Calculated properties

1. Ge₅Si₆C₅ (space group Cm, monoclinic), at a pressure of 12 GPa: DFT-LDA a 15.05 Å, cell parameter along the b axis 2.885 Å, unit-cell parameter c 11.86 Å, calculated density 4.868 g/cm³, average nearest-neighbor distance 1.885 Å, shortest C nearest-neighbour distance 1.653 Å
2. Sn3Ge8C (space group Pm): PET-OMat-S (machine-learned potential) arithmetic mean of the Voigt and Reuss shear moduli 31.64 GPa, Young's modulus E in the Hill approximation 79.32 GPa, Poisson's ratio from the Hill-averaged bulk and shear moduli 0.254, theoretical Vickers hardness (Hv, empirical model) 4.778 GPa, longitudinal acoustic velocity (polycrystalline average) 4.224 km/s, isotropic aggregate VS 2.427 km/s
3. CoPt₂Ni (space group R3̄m, rhombohedral): PET-OMat-S (machine-learned potential) enthalpy of formation -0.06 eV/atom
4. Al2S3 (space group R-3c), -1.5% biaxial strain in the (0001) plane: PET-MAD-S 1.6 (machine-learned potential) (remark: without LO-TO splitting) ω_max(Γ) 437 cm⁻¹
5. ordered Hf₀.₇₅Ti₀.₂₅N (space group I4/mmm, tetragonal), +2.4% biaxial strain parallel to (001): optB88-vdW DOS within ~0.2 eV of EF 0.377 states/eV per atom
6. MnZnO₂ (space group P3m1, trigonal), +1.5% biaxial strain parallel to (0001): rigid-ion Morse (force field) average volume per atom 12.8 Å³ per atom
7. wurtzite-derived beta-copper gallium oxide: DFT-LDA average volume per atom 11.3 Å³ per atom; vs experiment: volume 11.90 Å³/atom (293 K, diffraction)
8. WSe₃ (tungsten triselenide) (space group P4̄2₁m, tetragonal): hybrid DFT (HSE06) theoretical electronic band gap 0.96 eV
9. Mn₃O₄ (trimanganese tetroxide) (space group Fd3̄m, cubic): DFT (PBEsol) enthalpy of formation -1.56 eV/atom; vs experiment: Mn3O4 (I41/amd): formation enthalpy -1380 kJ/mol (298 K)
10. Ag (elemental silver): GFN1-xTB (tight binding) average volume per atom 18.9 Å³ per atom; vs experiment: volume 17.05 Å³/atom (293 K, diffraction)
11. Mg₂GeSiN₄ (space group P2₁, monoclinic): optB88-vdW (remark: doubtful: it includes the strain energy of another functional's geometry) enthalpy of formation -1.05 eV/atom
12. Sn₃C (space group P3̄m1, trigonal): PET-MAD-S 1.6 (machine-learned potential) average volume per atom 23.7 Å³ per atom
13. In5GaAl2As6Sb2 (space group Pm): PET-MAD-S 1.6 (machine-learned potential) softest optical mode frequency at q = 0 (negative if unstable) 32.10 cm⁻¹
14. Y₃Sc₄N₇ (space group C2/m, monoclinic), -2.4% biaxial strain parallel to (001): DFT (PBE) (remark: doubtful) E_strain 19.77 meV/atom
15. GaVC₂ (space group R3m, rhombohedral): LAK (remark: doubtful: it includes the strain energy of another functional's geometry) enthalpy of formation 0.25 eV/atom
16. PbSnI4 (space group R-3m): optB88-vdW harmonic mean of the directional hole effective masses 0.851 m0
17. Zr4Pt3NiGe4 (space group R3m): DFT-LDA harmonic mean of the directional hole effective masses 0.493 m0
18. Mg₃Sb₂ (magnesium antimonide) (space group P3̄m1, trigonal), -1% biaxial strain parallel to (112̄0): DFT (r2SCAN) softest optical mode frequency at q = 0 (negative if unstable) 78.19 cm⁻¹
19. HfSTe, two-dimensional crystal, -1% in-plane biaxial strain: DFT (PBE) workfunction 4.71 eV
20. HfTi3O8 (space group Cm): DFT (PBEsol) shortest Ti nearest-neighbour distance 1.737 Å, d_max from Ti to its first coordination shell 2.259 Å
21. CoIr (space group P4mm, tetragonal): PW91 theoretical electronic band gap 0.00 eV
22. SrCoCO₂ (space group P4/mmm, tetragonal): DFT-LDA DOS within ~0.2 eV of EF 0.704 states/eV per atom, degree of spin polarisation around EF -42.30 %, maximum local spin moment 0.552 μ_B
23. InGaSb2 (space group P3m1), -1.2% uniaxial strain along [11-20]: MACE-MPA-0 (machine-learned potential) E_strain 0.857 meV/atom, uniaxial stress (tension positive) -0.699 GPa
24. Cd2ZnSe3 (space group I-4m2): Stillinger-Weber (force field) (remark: without LO-TO splitting) ω_max(Γ) 309 cm⁻¹
25. ordered Si₀.₅Sn₀.₅ (space group P6₃mc, hexagonal): DFT (PBEsol) energy relative to the Cm phase 29.53 meV/atom
26. In3P2As (space group Imm2), +1.5% uniaxial strain along [100]: DFT (PBE) d_max from P to its first coordination shell 2.605 Å, strain averaged over the two transverse directions -0.394 %
27. ordered Ge₀.₂₅Si₀.₇₅O₂ (space group P4̄m2, tetragonal): GLLB-SC theoretical minimum direct band gap 8.193 eV
28. ordered W₀.₅Mo₀.₅O₃ (space group Imma, orthorhombic), at a pressure of 4 GPa: DFT (r2SCAN) average volume per atom 13.7 Å³ per atom
29. Co6AgNi (space group P-6m2): vdW-DF-C09 magnetization M 1.33 Bohr magnetons per atom
30. RhNi₂Al₃ (space group P3̄m1, trigonal): SevenNet-l3i5 (machine-learned potential) softest optical mode frequency at q = 0 (negative if unstable) 106.2 cm⁻¹
31. YPbPS (space group P4/mmm, tetragonal), -1.5% biaxial strain parallel to (001): PW91 average volume per atom 23.9 Å³ per atom
32. L10 NiFe (space group P4/mmm, tetragonal), +0.75% biaxial strain parallel to (001): PET-OMat-S (machine-learned potential) E_strain 0.803 meV/atom, mean in-plane stress σ∥ (positive = tensile) 1.505 GPa